Computed values

Q: What does DFT (r2SCAN) give for P1 Sc2 Se1 in Pmmn (+1.5% (001) biaxial strain)?
A: The DOS within ~0.2 eV of EF is 0.355 states/eV per atom, the energy difference ΔE with respect to the unstrained lattice is 5.451 meV per atom and the avg. in-plane stress (+ = tension) is 2.853 GPa.

In experiments on Ni (Fm-3m), the ordered moment is 0.6 μB (for Ni, reduced to saturation at 0 K).
Q: What does hybrid DFT (HSE06) give for Ni in Pm-3n?
A: The DOS within ~0.2 eV of EF is 0.126 states/eV per atom, the spin polarisation of the electronic states near the Fermi level is 77.28 % and the highest spin moment of any atom is 1.107 Bohr magnetons.

Task: estimate the DFT-PBEsol result for Mg3Y2Co2 in C2/m.
Answer: DOS within ~0.2 eV of EF 0.770 states/eV per atom

Q: What does DFT (r2SCAN) give for Cr4 Si1 V3 in Pmmm?
A: The DOS within ~0.2 eV of EF is 0.924 states/eV per atom.

Task: estimate the MS0 result for ordered Ta0.5Nb0.5C in P-6m2 (under 5 GPa).
Answer: DOS within ~0.2 eV of EF 0.369 states/eV per atom and average vF 4.686 10⁵ m/s

Task: estimate the HSE06+D3(BJ) result for Hf2 Nb1 S5 Te1 in Cm.
Answer: DOS within ~0.2 eV of EF 0.277 states/eV per atom

Task: estimate the rev-vdW-DF2 result for Mo1 S2 Te2 Ti1 in P-6m2.
Answer: DOS within ~0.2 eV of EF 0.722 states/eV per atom, spin polarisation of the electronic states near the Fermi level 24.76 % and highest spin moment of any atom 0.172 Bohr magnetons

Task: estimate the BLYP result for Mo5 Nb1 W4 in P4/mmm (remark: doubtful: the k-mesh, or the interpolation on it, may be too coarse).
Answer: DOS within ~0.2 eV of EF 0.626 states/eV per atom

Task: estimate the r2SCAN+rVV10 result for Hf1 S3 Se1 V1 in Pm.
Answer: DOS within ~0.2 eV of EF 0.302 states/eV per atom, spin polarisation of the electronic states near the Fermi level 76.35 %, Voigt–Reuss–Hill shear modulus 24.44 GPa, Young's modulus E in the Hill approximation 60.19 GPa, highest spin moment of any atom 1.268 Bohr magnetons and VRH Poisson's ratio 0.231

Q: What does DFT (LDA) give for Hf1 Se6 Sn1 Zr1 in P3m1?
A: The DOS within ~0.2 eV of EF is 0.390 states/eV per atom.

Q: What does DFT-PBEsol give for Fe8Ag in I4/mmm?
A: The DOS within ~0.2 eV of EF is 1.054 states/eV per atom, the spin polarisation of the electronic states near the Fermi level is -11.17 % and the highest spin moment of any atom is 2.414 Bohr magnetons.

Task: estimate the DFT (LDA) result for TiIrGa5 in P4/mmm.
Answer: DOS within ~0.2 eV of EF 0.481 states/eV per atom